Calculated properties

Calculations on an Au atom occupying a Hf lattice site (Au_Hf) in NaCl-type hafnium(IV) carbide (1 out of 16) with hybrid DFT (HSE06) yield a substitution energy of 7.69 eV.
Calculations on an Al atom occupying a Ga lattice site (Al_Ga) in Ti5Ru4Ga (#123) (1 out of 4) with DFT (PBEsol) yield a DOS within ~0.4 eV of EF of 0.583 states/eV per atom.
Measurements on CsCdCl3 (Pm-3m) find a volume of 28.12 Å³/atom (diffraction). Calculations on cubic CsCdCl3 (Pm-3m) with PET-OMAD-S (machine-learned potential) yield a V/N of 28.2 Å^3/atom.
Calculations on a Co atom occupying an Ag lattice site (Co_Ag) in LaAgCdP2 (#156) (1 out of 9) with DFT (r2SCAN) yield an a of 4.287 angstrom, a c of 7.032 angstrom, a doped-site bond distance d_avg, averaged over the 7 nearest neighbours of 2.837 angstrom and a lattice volume change on a per-atom basis of -0.698 %.
Calculations on the (10-11) Au2Sn3 surface (#167) (8.8 Å slab) with HSEsol+SOC yield a computed VBM–CBM gap of 0.00 eV.
With hybrid DFT (HSE06), we obtain for In substituting for Cd in CsMg2Cd2As3 (Pmmm) (1 in 8) a computed largest energy gap near the Fermi level of 0.782 eV and a computed HOMO-LUMO gap of 0.000 eV.
Calculations on Mg2Hf2CuAgZn2 (#115) with DFT-LDA (remark: doubtful: it includes the strain energy of another functional's geometry) yield an E_mix (ref. MgHfCuZn and MgHfAgZn, both F-43m) of 1.114 meV per atom.
With DFT-LDA, we obtain for V4Se3S5 (#8) a DOS within ~0.4 eV of EF of 0.683 states/eV per atom, a DOS spin polarization near EF of 4.98 % and a largest atomic spin magnetic moment of 0.563 μB.
With DFT (r2SCAN), we obtain for Rh5Pt2 (#139) a heat of formation of -0.01 eV atom⁻¹.
With DFT (PBEsol), we obtain for a (110) film of Mg3Zn2In (ca. 9 Å thick, in the ordered crystal's own setting, outermost Mg sites occupied by Li) an E_vac − EF of 3.67 eV.
Calculations on a neutral Mg-site vacancy (V_Mg) (site 1 of 2) in Mg4CdZnSe6 (#10) (supercell size: 24 atoms, reference: pure elements) with r2SCAN+SOC (remark: doubtful: it includes the strain energy of another functional's geometry) yield a formation energy E_f of 4.26 eV.
Calculations on the (10-10) PdAuSb2 surface (#164) (7.4 Å slab) with MS-B86bl (remark: doubtful: it includes the strain energy of another functional's geometry) yield a surface energy per unit area of 0.52 J m⁻².